Simulation summary

* monoclinic FeMg$_{3}$V$_{5}$ [C2]: GGA-PBE cell length a 13.94 angstrom, unit-cell parameter b 7.960 angstrom, c-axis length 5.161 angstrom, angle between the a and c axes of the conventional cell 90.00 deg
* hexagonal Ni$_{3}$SiZr$_{2}$ [P6$_{3}$/mmc]: GGA-PBE cell length a 5.025 angstrom, c-axis length 7.805 angstrom
* NaCl-type HgS, pressurized to 8 GPa: GGA-PBE cell length a 5.404 angstrom, crystal density 9.793 g cm⁻³, mean distance to the closest neighbouring atom 2.702 angstrom, shortest Hg nearest-neighbour distance 2.702 angstrom, largest Hg–ligand distance in the first coordination shell 2.702 angstrom, volumetric strain -8.975 % [measured: HgS (trigonal, red, P3121) at ambient pressure: density 8.1 g/cm³ (293 K)]
* δ-MoN [P6$_{3}$mc]: r²SCAN cell length a 5.749 angstrom, c-axis length 5.640 angstrom, crystal density 9.049 g cm⁻³, mean distance to the closest neighbouring atom 2.143 angstrom [measured: a = 5.725, c = 5.608 Å (hexagonal, superstructure cell with doubled axes); MoN (hexagonal): density 9.2 g/cm³ (298 K)]
* orthorhombic AlAs$_{3}$Ga$_{2}$ [Imm2]: r²SCAN cell length a 4.014 angstrom, unit-cell parameter b 12.03 angstrom, c-axis length 5.666 angstrom, crystal density 4.748 g cm⁻³, mean distance to the closest neighbouring atom 2.453 angstrom, shortest Al nearest-neighbour distance 2.453 angstrom
* triclinic Al$_{3}$As$_{2}$Ga$_{2}$InP$_{4}$ [P1]: GGA-PBEsol cell length a 6.831 angstrom, unit-cell parameter b 6.851 angstrom, c-axis length 6.853 angstrom, crystal density 3.858 g cm⁻³, mean distance to the closest neighbouring atom 2.390 angstrom
* orthorhombic AlGaO$_{4}$Zn [Imma]: GGA-PBEsol cell length a 5.774 angstrom, unit-cell parameter b 5.849 angstrom, c-axis length 8.243 angstrom, crystal density 5.394 g cm⁻³, mean distance to the closest neighbouring atom 1.937 angstrom, shortest Ga nearest-neighbour distance 1.982 angstrom
* trigonal CNTiW [P3m1], -3% uniaxial deformation along [0001]: GGA-PBEsol cell length a 2.902 angstrom, c-axis length 5.393 angstrom, crystal density 10.88 g cm⁻³, mean distance to the closest neighbouring atom 2.142 angstrom, shortest C nearest-neighbour distance 2.129 angstrom, largest C–ligand distance in the first coordination shell 2.165 angstrom
* rhombohedral CuInO$_{3}$ [R3m], -2.4% uniaxial deformation along [0001]: GGA-PBEsol cell length a 3.432 angstrom, c-axis length 16.56 angstrom, crystal density 6.677 g cm⁻³, mean distance to the closest neighbouring atom 1.928 angstrom, shortest In nearest-neighbour distance 2.150 angstrom, largest In–ligand distance in the first coordination shell 2.226 angstrom
* MgSn3O4 [Cm]: PBE+D3(BJ) (remark: doubtful) cell length a 5.165 angstrom
* BaFe2PAs [I4mm], +3.6% uniaxial strain along [110]: r²SCAN cell length a 3.917 angstrom, c-axis length 12.32 angstrom, crystal density 6.242 g cm⁻³, mean distance to the closest neighbouring atom 2.447 angstrom, shortest Ba nearest-neighbour distance 3.348 angstrom, largest Ba–ligand distance in the first coordination shell 4.205 angstrom
* trigonal LaO$_{3}$Y [P3m1], under biaxial strain of -2.4% in the (11-20) plane: GGA-PBE cell length a 3.768 angstrom, c-axis length 5.902 angstrom, crystal density 6.162 g cm⁻³, mean distance to the closest neighbouring atom 2.312 angstrom, shortest Y nearest-neighbour distance 2.208 angstrom, largest Y–ligand distance in the first coordination shell 2.248 angstrom
* tetragonal K$_{2}$MoSe$_{6}$Zr [P4/mmm], pressurized to 6 GPa: GGA-PBE cell length a 5.029 angstrom, c-axis length 9.996 angstrom, crystal density 4.856 g cm⁻³, mean distance to the closest neighbouring atom 2.687 angstrom, first-shell ⟨d⟩ at the Se site 2.496 angstrom
* Cu2AgSn [Fm-3m]: r²SCAN cell length a 6.304 angstrom, crystal density 9.375 g cm⁻³, mean distance to the closest neighbouring atom 2.730 angstrom, shortest Cu nearest-neighbour distance 2.730 angstrom, largest Cu–ligand distance in the first coordination shell 2.730 angstrom
* orthorhombic FeSe [Cmme], -0.75% biaxial strain in the (001) plane: rVV10 cell length a 5.178 angstrom, unit-cell parameter b 5.251 angstrom, c-axis length 5.655 angstrom, crystal density 5.824 g cm⁻³, mean distance to the closest neighbouring atom 2.374 angstrom, shortest Fe nearest-neighbour distance 2.374 angstrom [measured: FeSe (Cmme): a = 5.309, b = 5.331, c = 5.487 Å (50 K, neutron powder diffraction, on the paper's own axes); unstrained FeSe (P4/nmm): density 6.7 g/cm³ (300 K)]
* monoclinic Li$_{2}$NiS$_{4}$Ti [P2/m], +2% uniaxial deformation along [001]: GGA-PBEsol cell length a 5.925 angstrom, unit-cell parameter b 3.351 angstrom, c-axis length 6.197 angstrom, crystal density 3.367 g cm⁻³, mean distance to the closest neighbouring atom 2.361 angstrom, shortest Li nearest-neighbour distance 2.486 angstrom
* ZrTiPd2Si4 [Pm]: r²SCAN cell length a 4.989 angstrom, unit-cell parameter b 3.537 angstrom, c-axis length 7.146 angstrom, crystal density 6.125 g cm⁻³, mean distance to the closest neighbouring atom 2.451 angstrom, angle between the a and c axes of the conventional cell 93.48 deg
* tetragonal N$_{2}$NbRu [P4/mmm], pressurized to 9 GPa: GGA-PBE cell length a 3.076 angstrom, c-axis length 4.281 angstrom, crystal density 9.097 g cm⁻³, mean distance to the closest neighbouring atom 2.141 angstrom, shortest Ru nearest-neighbour distance 2.141 angstrom, largest Ru–ligand distance in the first coordination shell 2.175 angstrom
* tetragonal Cs$_{2}$LaO$_{8}$Ta$_{2}$ [P4/mmm]: GGA-PBE cell length a 3.916 angstrom, c-axis length 15.40 angstrom, crystal density 6.289 g cm⁻³, mean distance to the closest neighbouring atom 2.314 angstrom, shortest Cs nearest-neighbour distance 3.251 angstrom, largest Cs–ligand distance in the first coordination shell 3.365 angstrom
* cubic ordered Al$_{0.75}$Ga$_{0.25}$Sb [P-43m]: GGA-PBEsol cell length a 6.149 angstrom, crystal density 4.555 g cm⁻³, mean distance to the closest neighbouring atom 2.659 angstrom, shortest Ga nearest-neighbour distance 2.655 angstrom, largest Ga–ligand distance in the first coordination shell 2.655 angstrom
* trigonal GeP$_{2}$Pb [P3m1]: r2SCAN+D3(BJ) cell length a 3.801 angstrom, c-axis length 8.684 angstrom, crystal density 5.224 g cm⁻³, mean distance to the closest neighbouring atom 2.406 angstrom, shortest P nearest-neighbour distance 2.292 angstrom, largest P–ligand distance in the first coordination shell 2.407 angstrom
* rhombohedral C$_{2}$ScTi [R-3m], -2% uniaxial deformation along [0001]: GGA-PBEsol cell length a 3.156 angstrom, c-axis length 15.26 angstrom, crystal density 4.424 g cm⁻³, mean distance to the closest neighbouring atom 2.194 angstrom, shortest Ti nearest-neighbour distance 2.165 angstrom, largest Ti–ligand distance in the first coordination shell 2.165 angstrom
* trigonal BInNSb [P3m1], under biaxial strain of -0.75% in the (11-20) plane: GGA-PBEsol cell length a 3.582 angstrom, c-axis length 6.066 angstrom, crystal density 6.401 g cm⁻³, mean distance to the closest neighbouring atom 1.888 angstrom, shortest Sb nearest-neighbour distance 2.287 angstrom, largest Sb–ligand distance in the first coordination shell 2.290 angstrom
* monoclinic ordered Mg$_{0.5}$Zn$_{0.5}$O [Cm]: GGA-PBE cell length a 11.87 angstrom, unit-cell parameter b 3.303 angstrom, c-axis length 5.677 angstrom, crystal density 4.116 g cm⁻³, mean distance to the closest neighbouring atom 1.989 angstrom, angle between the a and c axes of the conventional cell 118.1 deg